First-principles data

Q: What does DFT-r2SCAN give for intermetallic TiMoNiRu5 (Pmm2)?
A: The density is 10.72 g/cm³, the average nearest-neighbor distance is 2.661 angstrom, the cell parameter a is 3.784 angstrom, the lattice parameter b is 3.797 angstrom, the lattice parameter c is 7.631 angstrom and the mean bond length between the Ru site and its 12 nearest neighbours is 2.690 angstrom.

Task: estimate the vdW-DF3-opt1 result for AsSb (P21/m).
Answer: calculated band-gap energy 0.00 eV
In experiments on AsSb (R3m), the band gap is 0 eV (metallic, no gap).

Q: What does PET-OMat-S (machine-learned potential) give for Pb2MgNSb (P4/mmm)?
A: The elastic stiffness constant C44 is 32.00 GPa, the Voigt-Reuss-Hill Poisson ratio ν_VRH is 0.308, the longitudinal wave velocity of the polycrystalline aggregate is 3.417 km/s, the polycrystalline transverse sound velocity is 1.800 km/s and the Debye characteristic temperature from elastic data is 209.1 K.

Task: estimate the TASK result for beta-cesium lead bromide ([100] axis strained uniaxially by -3%).
Answer: calculated band-gap energy 3.16 eV

Q: What does PBEsol+DMFT give for intermetallic CrMnAl2 (P4/mmm)?
A: The largest local d moment surviving at long times in the paramagnet is 2.338 Bohr magnetons and the maximum short-time (τ = 0) d-shell moment is 2.815 Bohr magnetons.

Q: What does MACE-MPA-0 (machine-learned potential) give for ordered Mg0.5Hg0.5MnTe2 (R3m) (remark: not the ground state)?
A: The formation energy per atom is -0.34 eV per atom.

Task: estimate the DFT (LDA) result for ordered Sr0.5Ca0.5CuAs (P-3m1) (remark: doubtful: it includes the strain energy of another functional's geometry).
Answer: formation energy per atom -0.84 eV per atom

Task: estimate the DFT (LDA) result for chromium tin oxide (CrSn2O6) (P42/mnm) ([110] axis strained uniaxially by -0.8%).
Answer: magnetic moment per atom 0.22 μB/atom

Q: What does DFT-PBEsol give for UCuGa (P63/mmc) (remark: without LO-TO splitting)?
A: The ω_max(Γ) is 194 cm^-1.

Q: What does SevenNet-l3i5 (machine-learned potential) give for intermetallic CuAu6In2 (C2/m)?
A: The V/N is 18.4 Å^3/atom.

Task: estimate the MS1 result for barium lead hafnium oxide (BaPbHf2O6) (Fm-3m).
Answer: V/N 14.3 Å^3/atom

Task: estimate the DFT-PBEsol result for Ba3SnTe3S (Cm) (remark: doubtful).
Answer: hole effective mass (harmonic mean over directions) 2.275 m0